DFT results

Formula & Symmetry & System & Theory & Remark & CBM effective mass [m_0] & measured \\
\hline
paraelectric LiNbO3 & R-3c & - & LDA & doubtful & 0.57 & - \\
HgBr & I4/mmm & +2.25% shear strain between [110] and [001] & LDA & - & 0.34 & - \\
CsKGe2Br6 & Pm & ε_[100] = -2%, uniaxial & rev-vdW-DF2 & - & 0.56 & - \\
rock-salt gallium mononitride & - & ε_[111] = +1.6%, uniaxial & PW91 & doubtful: the gap is so narrow that the bands may be inverted & 0.21 & unstrained GaN (P63mc): electron mass = 0.22 m_e (300 K, experimental literature value) \\
BiSbSeTe2 & R3m & - & TASK & - & 0.13 & - \\
Pb2CaI6 & P3m1 & - & LDA & - & 0.32 & - \\
MnPbCl6 & R3 & - & LDA & - & 1.20 & - \\
Zn2STe & R3m & - & GLLB-SC & - & 0.16 & - \\
Ga3ScO6 & R3 & - & rSCAN & - & 0.33 & - \\
rhombohedral tetraaluminium tricarbide & - & +1.5% (0001) biaxial strain & r²SCAN & doubtful & 0.35 & - \\
Sr2ZrHfO6 & P4/mmm & at the lattice parameters of Sr2ZrTiO6 & LDA & - & 0.46 & - \\
SrBaTi2O6 & P4/mmm & +1% biaxial strain in the (001) plane & r²SCAN+D3(BJ) & - & 0.63 & - \\
Rb3HI2 & P4/mmm & - & PBE+D3(BJ) & - & 0.46 & - \\
PbSrTi2O6 & Amm2 & - & TPSS & doubtful & 1.00 & - \\
Pb2SnTiO6 & R3m & - & GGA-PBE & - & 0.97 & - \\
Mo4Se4TeS3 & Cm & ε_[100] = +1%, uniaxial & GFN1-xTB (tight binding) & - & 0.93 & - \\
Pb2HfTiO6 & Pmm2 & -0.8% (001) biaxial strain & GGA-PBE & doubtful & 1.20 & - \\
LaCuS2 & P21/c & -2% uniaxial strain along [010] & GGA-PBE & - & 0.51 & - \\
CaCrO4 & I41/amd & -1.5% biaxial strain in the (001) plane & GGA-PBE & - & 1.37 & - \\
TiSi6C7 & R3m & ε_[0001] = +1.5%, uniaxial & rSCAN & - & 1.05 & - \\
Na2PdC2 & P-3m1 & -1.2% (0001) biaxial strain & GGA-PBEsol & - & 0.21 & - \\
HgZn3S4 & P3m1 & - & GGA-PBEsol & - & 0.12 & - \\
baddeleyite-type titanium(IV) oxide & - & - & GGA-PBEsol & - & 1.83 & TiO2 (anatase, I41/amd): electron mass = 1 m_e (single crystal) \\
InScZnO4 & R3m & -0.8% (11-20) biaxial strain & GGA-PBE & - & 0.27 & - \\
GaAlN2 & Pmc21 & ε_[010] = -3%, uniaxial & r²SCAN & - & 0.26 & - \\
WMoS4 & P-6m2 & +1.5% (0001) biaxial strain & LDA & - & 0.63 & - \\
CsLuC2O6 & C2/c & -2% uniaxial strain along [100] & r²SCAN+D4 & - & 1.06 & - \\
CrMo3O12 & Pm & - & rVV10 & - & 1.61 & - \\
Sn3Ge3Si6N16 & P1 & -1.5% (010) biaxial strain & GGA-PBEsol & - & 0.34 & - \\
monoclinic HfO2 & P21/c & -1% biaxial strain in the (100) plane & optB86b-vdW & - & 1.52 & - \\
AlB3N4 & Imm2 & under 3 GPa pressure & GFN1-xTB (tight binding) & - & 0.74 & - \\
SbFeO2F2 & C2/c & - & GGA-PBEsol & doubtful & 6.29 & - \\